Simulation summary

With optPBE-vdW, we obtain for ordered Mg0.25Cd0.25Zn0.5Te in Cm a ΔEf of -0.57 eV per atom.
Calculations on ordered K0.5Li0.5Se3At in R3 with r2SCAN yield a ΔEf of -0.33 eV per atom.
With HSE06, we obtain for MoHfGe4 in C2/m a ΔEf of -0.23 eV per atom.
With PET-OMat-S (machine-learned potential), we obtain for BaPt2P4 in Immm a ΔEf of -0.70 eV per atom.
With r2SCAN, we obtain for SnTlAlHgBr4 in Cm a ΔEf of -0.69 eV per atom.
With r2SCAN+D3(BJ), we obtain for Li2TeBr6 in R-3 a ΔEf of -1.20 eV per atom.
With PBEsol, we obtain for TiAu2 in I4/mmm a ΔEf of -0.49 eV per atom.
With PET-OMat-S (machine-learned potential), we obtain for AgHg2InSe4 in Cm a ΔEf of -0.30 eV per atom.
With r2SCAN, we obtain for AlGa2AsTe3 in Cm a ΔEf of -0.45 eV per atom.
Measurements on VSi2 (P6422) find a formation enthalpy of -112 kJ/mol (give or take 0.021, by high-temperature calorimetry). With RPA@r2SCAN, we obtain for VSi2 in Fddd a ΔEf of -0.37 eV per atom.
Calculations on Bi2Ba2O5 in P4/mmm with TM yield a ΔEf of -2.00 eV per atom.
With LDA, we obtain for W3Mo in Cmmm (remark: doubtful: it includes the strain energy of another functional's geometry) a ΔEf of 0.01 eV per atom.
Calculations on GaInB2N3Sb in Cm with optB88-vdW (remark: doubtful: it includes the strain energy of another functional's geometry) yield a ΔEf of -0.37 eV per atom.
Calculations on Al2LaSb in P4/mmm with MS-B86bl (remark: doubtful: it includes the strain energy of another functional's geometry) yield a ΔEf of -0.47 eV per atom.
Calculations on LuRb2SbTe4 in P2/m with PET-MAD-S 1.6 (machine-learned potential) yield a ΔEf of -1.10 eV per atom.
Calculations on Zn4Sr3 in Immm with PBEsol yield a ΔEf of -0.18 eV per atom.
With HSE06, we obtain for ordered Sn0.5Si0.5HfO4 in P2/m a ΔEf of -2.79 eV per atom.
Calculations on ZnPbSn2SeTe3 in Amm2 with r2SCAN yield a ΔEf of -0.37 eV per atom.
With HSE06, we obtain for Mo2W in P-1 a ΔEf of 0.00 eV per atom.
With r2SCAN, we obtain for Au2ScLaO6 in P2/m a ΔEf of -1.85 eV per atom.
With r2SCAN, we obtain for Ba3Sc4O9 in R-3 a ΔEf of -3.53 eV per atom.
With PBEsol, we obtain for ordered Cs0.5K1.5AuP in Pm a ΔEf of -0.46 eV per atom.
Calculations on SnCu2O3 in Imm2 with HSE06 (remark: doubtful: it includes the strain energy of another functional's geometry) yield a ΔEf of -0.76 eV per atom.
Calculations on ZnKSb in P4/nmm with r2SCAN (remark: doubtful: it includes the strain energy of another functional's geometry) yield a ΔEf of -0.46 eV per atom.
Calculations on ordered HgGeSb1.5As0.5 in C2 with r2SCAN+rVV10 yield a ΔEf of 0.09 eV per atom.
With SOGGA, we obtain for Ru2BaBGe2 in P4/mmm a ΔEf of -0.43 eV per atom.
With PBEsol, we obtain for MgAuCa2 in P4/mmm a ΔEf of -0.37 eV per atom.
With HSE06, we obtain for SnB2TiSe6 in R-3 a ΔEf of -0.39 eV per atom.
With RPA@r2SCAN, we obtain for YAlGe in P-6m2 a ΔEf of -0.68 eV per atom.
With HSE06+D3(BJ), we obtain for ordered AlTe0.75Se0.25At in P1 a ΔEf of -0.69 eV per atom.
Calculations on Cd4Li5 in P-3m1 with PBEsol yield a ΔEf of -0.25 eV per atom.
Calculations on BeZnGe2P2As2 in P1 with r2SCAN yield a ΔEf of -0.27 eV per atom.